{"compound": "rhombohedral Hf3Pd2Al7 intermetallic", "space_group": "R-3m, rhombohedral", "method": "r2SCAN", "average volume per atom [Å3/atom]": 17}
{"compound": "La2YCu6", "space_group": "P6/mmm", "method": "r2SCAN", "average volume per atom [Å3/atom]": 20}
{"compound": "Li3HoBi2S6", "space_group": "C2/m", "method": "r2SCAN", "average volume per atom [Å3/atom]": 21}
{"compound": "orthorhombic AgBiPtTe3 (silver bismuth platinum telluride)", "space_group": "Pnma, orthorhombic", "method": "r2SCAN+rVV10", "average volume per atom [Å3/atom]": 27}
{"compound": "orthorhombic Sr2In3 intermetallic", "space_group": "Cmce, orthorhombic", "method": "r2SCAN", "average volume per atom [Å3/atom]": 33}
{"compound": "orthorhombic EuCo8P5 (europium cobalt phosphide)", "space_group": "Pmmn, orthorhombic", "method": "r2SCAN", "average volume per atom [Å3/atom]": 12}
{"compound": "orthorhombic Zr6CoRh5 intermetallic", "space_group": "Immm, orthorhombic", "method": "r2SCAN", "average volume per atom [Å3/atom]": 18}
{"compound": "tetragonal BaSr2Pt2 intermetallic", "space_group": "P4/mbm, tetragonal", "method": "r2SCAN", "average volume per atom [Å3/atom]": 30}
{"compound": "Sr6Ag3N", "space_group": "P21/c", "method": "r2SCAN", "average volume per atom [Å3/atom]": 33}
{"compound": "MnPt14Cu", "space_group": "P4/mmm", "method": "r2SCAN", "average volume per atom [Å3/atom]": 15}
{"compound": "Cs3NaPu2I9", "space_group": "C2/m", "method": "r2SCAN+U", "average volume per atom [Å3/atom]": 49}
{"compound": "hexagonal Er6MnBi2 intermetallic", "space_group": "P-62m, hexagonal", "method": "r2SCAN+rVV10", "average volume per atom [Å3/atom]": 27}
{"compound": "triclinic Eu1 Ge1 S3", "space_group": "P-1, triclinic", "method": "r2SCAN+rVV10", "average volume per atom [Å3/atom]": 25}
{"compound": "monoclinic La2Fe2C3 (lanthanum iron carbide)", "space_group": "C2/m, monoclinic", "method": "r2SCAN", "average volume per atom [Å3/atom]": 15}
{"compound": "rhombohedral PdGa12Al6 intermetallic", "space_group": "R-3, rhombohedral", "method": "r2SCAN", "average volume per atom [Å3/atom]": 18}
{"compound": "monoclinic Li5Ni7O12 (lithium nickel oxide)", "space_group": "C2, monoclinic", "method": "r2SCAN+U", "average volume per atom [Å3/atom]": 8}
{"compound": "tetragonal Y2RuGa8 intermetallic", "space_group": "P4/mmm, tetragonal", "method": "r2SCAN", "average volume per atom [Å3/atom]": 18}
{"compound": "Ag8SiS6", "space_group": "Pna21", "method": "r2SCAN", "average volume per atom [Å3/atom]": 20, "measured": "volume = 19.59 Å³/atom (diffraction)"}
{"compound": "triclinic C9H13N5O6", "space_group": "P-1, triclinic", "method": "r2SCAN+rVV10", "average volume per atom [Å3/atom]": 9}
{"compound": "tetragonal Y3MgPd2 intermetallic", "space_group": "P4/mmm, tetragonal", "method": "r2SCAN", "average volume per atom [Å3/atom]": 24}
{"compound": "cubic CuAgAuIn intermetallic", "space_group": "F-43m, cubic", "method": "r2SCAN", "average volume per atom [Å3/atom]": 17}
{"compound": "monoclinic RhAu2Bi8 intermetallic", "space_group": "C2/m, monoclinic", "method": "r2SCAN+rVV10", "average volume per atom [Å3/atom]": 29}
{"compound": "tetragonal V4Mo3Mn intermetallic", "space_group": "P4/mmm, tetragonal", "method": "r2SCAN", "average volume per atom [Å3/atom]": 14}
{"compound": "AuSb5", "space_group": "C2/m", "method": "r2SCAN+rVV10", "average volume per atom [Å3/atom]": 27}